orthorhombic TiPtSi$_{2}$ (titanium platinum silicide) (Pmn2$_{1}$, No. 31) was studied in DFT (PBE), where its formation energy equals -0.55 eV/atom. Within RPBE, the (001) facet of rocksalt HfC (film thickness 4.7 Å) (remark: doubtful: it includes the strain energy of another functional's geometry) is found to have a surface energy of 1.77 J/m2. Experimentally, HfC (phase not stated) has a mean surface energy of 1.825 J/m² (1773 K, multiphase equilibrium). Within HSEsol, the (001) facet of monoclinic HfTiO$_{4}$ (hafnium titanium oxide) (P2/c, No. 13) (film thickness 7.6 Å) is found to have an electron affinity of 3.30 eV. 8H-ZnS (P6$_{3}$mc, No. 186) was studied in HSE06@PBE, where its calculated widest gap near the Fermi level equals 3.175 eV and its calculated gap between filled and empty levels equals 3.175 eV. In the lab, it shows a band gap of 3.83 eV (8H). Within WC, the Ta$_\text{Nb}$ defect in hexagonal NbVN$_{2}$ (niobium vanadium nitride) (P$\bar{6}$m2, No. 187) (25% Ta doping) is found to have a density of states within about 0.4 eV of the Fermi level of 0.210 states/eV per atom. Within HSE03, substitutional vanadium on the hafnium site in tetragonal HfZr$_{4}$O$_{10}$ (hafnium zirconium oxide) (I4/m, No. 87) (1 in every 4 substituted) (remark: doubtful) is found to have a calculated widest gap near the Fermi level of 2.088 eV. orthorhombic TiPtGe$_{2}$ (titanium platinum germanide) (Pmn2$_{1}$, No. 31) was studied in PET-MAD-S 1.6 (machine-learned potential), where its volume equals 16.7 Å³/atom. The (110) surface of ScAlN2 (P4/mmm) (6.4 Å film) was studied in DFT (PBE), where its calculated band gap equals 1.34 eV. Within SevenNet-l3i5 (machine-learned potential), monoclinic BaSr$_{2}$CdFe$_{2}$O$_{6}$ (Cm, No. 8) is found to have a shear modulus (Hill average) of 42.10 GPa, a Young's modulus (Hill average) of 107.6 GPa, a highest zone-centre vibration of the computed cell of 491.2 cm⁻¹, an energy of mixing from Sr3CdFe2O6 and Ba3CdFe2O6 in the C2/m structure of 8.289 meV/atom, a Poisson's ratio (Hill average) of 0.278 and a longitudinal speed of sound in a polycrystal of 4.928 km/s. Within DFT (r2SCAN), rhombohedral TiFeO$_{3}$ (titanium iron oxide) (R32, No. 155) is found to have a magnetic moment of 0.80 μB/atom. Within r2SCAN+D3(BJ)-ATM, a sheet of 2H-SnS2 (P-3m1) (3 layers) is found to have a cleavage energy of 0.23 J/m2. The (100) surface of Ba4Sr (I4/m) (5.4 Å film) was studied in DFT (PBE), where its work function equals 0.66 eV. The (110) facet of 3C-GaP (film thickness 3.8 Å) was studied in HSE06@PBE, where its electron affinity equals 3.47 eV. In the lab, the (110) surface of GaP (F-43m) shows an electron affinity of 3.74 eV ((110) face, photoemission ionisation energy less the band gap). Within DFT (PBEsol), the Bi$_\text{Sn}$ defect in monoclinic SnGeSi$_{2}$O$_{8}$ (Pm, No. 6) (1 in every 4 substituted) is found to have a lattice constant a of 4.376 Å, a lattice constant b of 2.882 Å, a lattice constant c of 8.987 Å, a mean distance from the doped site to its 6 nearest neighbours of 2.146 Å and a change in volume per atom of 1.793 %. The P$_\text{Al}^{×}$ defect (next to 4 As) in tetragonal Al$_{3}$PAs$_{2}$ (I$\bar{4}$m2, No. 119) (30-atom host supercell, chemical potentials taken from the elemental phases) was studied in DFT (LDA) (remark: doubtful: it includes the strain energy of another functional's geometry), where its formation energy equals 2.71 eV. Within DFT (PBEsol), a neutral Hf vacancy (site 4 of 5) in Hf7ZrC4N4 (Fmm2) (32-atom cell, from the pure elements) is found to have a formation energy of 5.42 eV. Within DFT (LDA), the (010) facet of orthorhombic PdNiSi$_{2}$ (palladium nickel silicide) (Pmc2$_{1}$, No. 26) (film thickness 11.7 Å) is found to have a work function of 4.48 eV. A (100) film of LiBeAs (lithium beryllium arsenide) (around 9 Å in thickness, indices relative to the ordered structure's axes, outermost Li exchanged for Ag) was studied in HSE06@PBE, where its calculated band gap equals 1.04 eV. Within DFT (r2SCAN), a neutral Zn vacancy (site 3 of 4) in MgZn4O5 (Cm) (30-atom cell) is found to have a net spin moment of the cell of 2 μB and a largest spin moment on one atom of 0.269 μB. Within DFT (LDA), the (11$\bar{2}$0) facet of rhombohedral Al$_{2}$CS (R3m, No. 160) (film thickness 3.5 Å) is found to have an ionization potential of 4.94 eV. Within HSE06@PBE, the (110) facet of θ-Al$_{2}$O$_{3}$ (film thickness 11.4 Å) is found to have an electron affinity of 2.84 eV. As measured, Al2O3 (phase not stated) has an electron affinity of 1.92 eV. Within DFT (LDA), the (11-20) surface of TiAl (P-6m2) (5.8 Å film) is found to have a density of states within about 0.2 eV of the Fermi level of 0.775 states/eV per atom. Within SevenNet-0 (machine-learned potential), the Al$_\text{As}^{×}$ defect in zincblende AlAs (supercell size: 32 atoms, chemical potential limit: Al-rich) is found to have a formation energy of 1.29 eV. Within rev-vdW-DF2, a sheet of orthorhombic WMoO$_{6}$ (tungsten molybdenum oxide) (Pmn2$_{1}$, No. 31) (2L) is found to have a cleavage energy of 0.28 J/m2.